1. Ca3Au2Zn2Sb4 [P-3m1]: optB88-vdW average DOS within approximately ±0.4 eV of the Fermi level 0.121 states/eV per atom
2. MgBeZn4S6 [Cm], uniaxial strain ε = +2% along [100]: GGA-PBEsol average volume per atom 19.0 Å³/atom
3. Hf4Zn2Ga5 [P2/m]: GGA-PBEsol formation energy -0.40 eV atom⁻¹
4. CaMnO3 [Cmcm]: GGA-PBEsol me* 1.35 m0
5. PbRuO3 [P21/m]: HSE bulk modulus K 73 GPa [experiment: PbRuO3 (orthorhombic perovskite Pbnm, Pnma): bulk modulus = 189.8 GPa (powder, 300 K, synchrotron XRD in diamond anvil cell)]
6. BaSrRhGe [R3m], ε_biax = -2% in the (0001) plane: r²SCAN unit-cell parameter a 4.257 Å, cell parameter along the c axis 26.03 Å, ρ_calc 4.883 g/cm³, mean nearest-neighbour distance 2.861 Å, shortest Ge–neighbor distance in the first coordination shell 2.459 Å, longest Ge bond length in the first coordination shell 2.459 Å
7. CaAl2Te4 [I422]: AM05 harmonic average of the effective mass of holes over crystal directions 0.486 m0
8. PdInSn [R3m]: RPA@r2SCAN formation energy -0.23 eV atom⁻¹
9. CaPt2As [I-42d]: r²SCAN ρ_calc 8.400 g/cm³, mean nearest-neighbour distance 2.604 Å, unit-cell parameter a 4.962 Å, cell parameter along the c axis 16.23 Å, average distance from the Ca site to its 12 nearest neighbors 3.465 Å
10. Cd5HgO6 [C2/m]: r²SCAN R at 589 nm 21.71 %, 589 nm refractive index 2.646, k (589 nm) 0.475, 193 nm refractive index 1.918, k (193 nm) 1.048
11. W5Mn3 [I4/mmm], using the Fe5Mn3 cell parameters: GGA-PBEsol bulk modulus K 793 GPa
12. CaBi2ZrO6 [R3]: GW (G0W0 from HSE06) theoretical minimum vertical band gap 4.630 eV, median energy of optical excitations 7.701 eV
13. CsCd4Bi3 [P4/mmm]: r²SCAN (remark: doubtful: two programs disagree under PBEsol) cell parameter along the c axis 11.65 Å
14. Hf3ScP4 [P3m1]: BEEF-vdW average volume per atom 18.2 Å³/atom
15. CBr3F3Ge [C2/m]: rVV10 average volume per atom 23.7 Å³/atom
16. AgSbGa2S5, freestanding sheet, both in-plane lattice constants changed by +1%: r²SCAN mean nearest-neighbour distance 2.392 Å, geometric thickness (center to center of the outermost atoms) 12.56 Å, shortest Sb–neighbor distance in the first coordination shell 2.703 Å, longest Sb bond length in the first coordination shell 2.819 Å